Task: estimate the sX-LDA result for orthorhombic BaSi2 (at 8 GPa).
Answer: calculated VBM–CBM gap 0.66 eV
As measured, BaSi2 (Pnma) at ambient pressure has a band gap of 1.24 eV (diffuse reflectance).